monoclinic Cl₄Ti [P2₁/c, no. 14] by PET-OMat (a learned potential that was trained on PBE), at its own relaxed structure and not DFT's → mean atomic volume 38.6 Å³ per atom [experimental value: volume = 29.62 Å³/atom (150 K, diffraction)]
alpha-WB [I41/amd] by optB88-vdW → lattice parameter along the a axis 3.147 Å, c 16.999 Å [experimental value: a = 3.115, c = 16.93 Å (α, MoB type)]
dolerophanite (Cu₂O₅S) by vdW-DF2 (remark: in its own antiferromagnetic order) → net magnetic moment μ 0.00 μ_B/atom [experimental value: CuS0.5O2.5 (alloy, C2/m): saturation moment per atom = 0.0575 μB (along b, 1.5 K, neutron diffraction)]
inverse spinel CuFe₂O₄ [Imma, no. 74] by PBE → spin magnetic moment of Cu 0.47 μB, spin magnetic moment of Fe 3.48 μB
orthorhombic Ba₂BiFeS₅ [Pnma, no. 62] by r2SCAN+D3 → computed Eg 1.32 eV [experimental value: band gap = 1.28 eV (orthorhombic Pnma, powder, UV-vis-NIR absorption)]
scheelite-type MoO₄Pb by r2SCAN0 → shear modulus of a randomly oriented polycrystal 26.0 GPa, isotropic modulus of elasticity E 70.2 GPa, isotropic Poisson's ratio 0.350, single-crystal elastic constant C11 115 GPa, single-crystal elastic constant C12 74.7 GPa, single-crystal elastic constant C13 56.5 GPa [experimental value: shear modulus = 25 GPa (wulfenite, single crystal, 298 K, isotropic average), Young's modulus = 66 GPa, Poisson's ratio = 0.342 (298 K, Hill average from single-crystal elastic constants, ultrasonic pulse), C11 = 109 GPa (wulfenite, 298 K), C12 = 68.3 GPa (single crystal), C13 = 52.8 GPa (single crystal)]
monoclinic AsK₃Nb₂Se₁₁ [Cc, no. 9] by r2SCAN → computed minimum direct band gap 1.53 eV
antifluorite Mg₂Pb by r2SCAN0 → compression modulus 45 GPa [experimental value: bulk modulus = 38.6 GPa]
FeGa3 [P42/mnm], on the r2SCAN structure by PBE0 → computed minimum direct band gap 2.19 eV
pyrophanite (MnO₃Ti) by HSE06 → computed Eg 3.70 eV
cubic GeMnRu₂ [Fm3̄m, no. 225] by r2SCAN → cohesive energy per atom 5.27 eV per atom
rhombohedral Sb2Te3 [R-3m] by r2SCAN-L → lattice parameter along the a axis 4.308 Å, c 32.368 Å [experimental value: a = 4.264, c = 30.458 Å (tetradymite, 298 K)]
iridarsenite (As₂Ir) [P2₁/c, no. 14] by MS2 → E_form -0.52 eV per atom
Ge-I by HSE06 → computed minimum direct band gap 0.73 eV
HgIn2S4 [Fd-3m] by r2SCAN+rVV10 → mean atomic volume 23.1 Å³ per atom [experimental value: volume = 22.57 Å³/atom (diffraction)]
B4 OZn by r2SCAN0 (remark: the highest polar mode's) → Γ-point TO mode frequency 418 cm⁻¹ [experimental value: zone-centre TO phonon = 410 cm⁻¹ (wurtzite, 298 K, E1, Raman spectroscopy)]